PET-OMAD-S+D3(BJ) (machine-learned potential) run on CsRbPb2Cl6 (cesium rubidium lead chloride) (space group P4/mmm, No. 123) finished: energy of formation = -1.57 eV/atom
GGA-PBEsol run on Fe-Pt-Ni compound Fe2Pt3Ni3 (space group P4mm, No. 99), ε_biax = +1% in the (001) plane finished: density of states within about 0.2 eV of the Fermi level = 0.932 states/eV per atom, spin polarisation near the Fermi level = -54.48 %, largest spin moment on one atom = 3.043 μB, energy relative to the unstrained cell = 2.156 meV/atom, mean in-plane stress, positive in tension = 2.746 GPa
GGA-PBE run on Al1 As2 Ga2 P1 (space group Imm2, No. 44) finished: calculated band gap = 1.07 eV
PET-OMat-S (machine-learned potential) run on As1 Ga1 In1 P1 (space group Pmm2, No. 25) finished: shear modulus (Hill average) = 33.53 GPa, Young's modulus (Hill average) = 84.58 GPa
GGA-PBEsol run on α-LiAlO2, ε_biax = -2.4% in the (0001) plane finished: volume = 7.7 Å³/atom; vs observed: unstrained LiAlO2 (P41212): volume = 10.52 Å³/atom (diffraction)
GGA-PBEsol run on Ge1 Mg4 O8 Si1 (space group I-4, No. 82) finished: mean electron mass = 0.38 m_e
LDA run on In5ScN6 (indium scandium nitride) (space group Cm, No. 8) finished: hole mass (harmonic mean over directions) = 0.266 m_e
GGA-PBEsol run on ordered Mg0.5Zn0.5Te (space group P-4m2, No. 115), ε_biax = +3% in the (001) plane finished: energy relative to the unstrained cell = 7.678 meV/atom, mean in-plane stress, positive in tension = 1.312 GPa
GGA-PBE run on As1 In7 P6 (space group Imm2, No. 44), uniaxial [001] strain of -0.5% finished: longest distance from P to its first shell of neighbours = 2.586 Å, mean transverse strain = 0.172 %
LDA run on Fe-Ni compound FeNi (space group R-3m, No. 166) finished: net moment = 1.44 μB/atom; vs observed: Fe0.5Ni0.5 (alloy, Fm-3m): saturation moment per atom = 1.56 μB (single crystal, 300 K, disordered, volume magnetization)
Tersoff (force field) run on BN, sheet, +0.75% biaxial strain in its plane finished: energy relative to the unstrained cell = 3.375 meV/atom, mean in-plane stress, positive in tension = 2.621 N/m
GGA-PBE run on ScGaAl2N4 (space group Cm), +2.4% biaxial strain in the (010) plane, other dimensions held finished: calculated smallest direct gap = 2.849 eV
GGA-PBEsol run on ordered CoSi0.25Ge0.75 (space group R3, No. 146), ε_biax = +1% in the (0001) plane finished: energy relative to the unstrained cell = 2.716 meV/atom, mean in-plane stress, positive in tension = 3.718 GPa
PET-OMAD-S (machine-learned potential) run on Cs2ZrI6 (space group Fm-3m), +1.6% biaxial strain in the (001) plane finished: energy relative to the unstrained cell = 1.020 meV/atom, mean in-plane stress, positive in tension = 0.236 GPa
PET-OMat-S (machine-learned potential) run on ZrNi7Si8 (space group Cmmm) finished: energy of formation = -0.32 eV/atom
PET-OMat-S (machine-learned potential) run on ordered AlAs0.5Sb0.5 (space group P3m1, No. 156) finished: bulk modulus = 57 GPa
LDA run on Zr2NbN3 (zirconium niobium nitride) (space group P-3m1, No. 164), +2% biaxial strain in (0001), no Poisson relaxation finished: density of states within about 0.2 eV of the Fermi level = 0.384 states/eV per atom
PET-MAD-S 1.6 (machine-learned potential) run on Ta2O5 (tantalum oxide) (space group Cmmm, No. 65) finished: volume = 13.8 Å³/atom; vs observed: Ta2O5 (Pmmm): volume = 12.73 Å³/atom (diffraction)
EAM (force field) run on Ag-Pd compound Ag5Pd3 (space group I4/mmm, No. 139) finished: volume = 16.0 Å³/atom
GGA-PBEsol run on Be2TiScSi2 (beryllium titanium scandium silicide) (space group P-3m1, No. 164), at 4 GPa finished: volume = 12.8 Å³/atom
LDA run on Bi1 Sb1 Se1 Te2, 2D sheet (remark: without LO-TO splitting) finished: top optical phonon = 184 cm-1
HSE run on Se1 Te1 W1, 2D sheet finished: calculated smallest direct gap = 1.849 eV
rev-vdW-DF2 run on Bi1 Co1 O2 S1 (space group Pmm2, No. 25), at 4.5 GPa finished: net moment = 0.00 μB/atom
rigid-ion Morse (force field) run on CoZn5O6 (space group P3m1), +2% biaxial strain in the (0001) plane, other dimensions held finished: energy relative to the unstrained cell = 9.327 meV/atom, mean in-plane stress, positive in tension = 6.082 GPa
r²SCAN run on ordered Ta0.25Nb0.75C (space group Pmmm, No. 47), uniaxial [001] strain of +1.5% finished: lattice constant a = 3.152 Å, lattice constant b = 4.465 Å, lattice constant c = 6.428 Å, density = 9.319 g/cm³, mean distance to the nearest neighbour = 2.233 Å, shortest distance from Nb to its first shell of neighbours = 2.233 Å
GGA-PBE run on BaSrTi2O6 (barium strontium titanium oxide) (space group I4mm, No. 107) finished: energy of formation = -3.11 eV/atom
PBE0 run on ordered Sb2S0.5Te2.5 (space group Pm, No. 6), uniaxial [001] strain of +1.5% finished: calculated smallest direct gap = 1.113 eV
r²SCAN run on VW3 (space group Cmmm) finished: density of states within about 0.2 eV of the Fermi level = 0.461 states/eV per atom, mean Fermi velocity = 6.089 10⁵ m/s
MACE-MPA-0 (machine-learned potential) run on In4 S1 Se1 Te2, 2D sheet, uniaxially strained by +1.5% along a shortest lattice vector, transverse dimensions unchanged finished: energy relative to the unstrained cell = 1.045 meV/atom, uniaxial stress, positive in tension = 0.580 N/m
BKS (force field) run on SiO2 (space group Cmce), +1% uniaxial strain along [010] finished: volume = 17.5 Å³/atom; vs observed: unstrained SiO2 (P3221): volume = 12.58 Å³/atom (298 K, diffraction)
HSE06@PBE run on ordered Cd0.5Hg0.5Br2, 2D sheet finished: ionization energy = 7.87 eV
rev-vdW-DF2 run on ordered Sn0.25Ge0.75Se (space group Pm, No. 6), [010]–[001] shear strain: +1.12% finished: mean electron mass = 0.23 m_e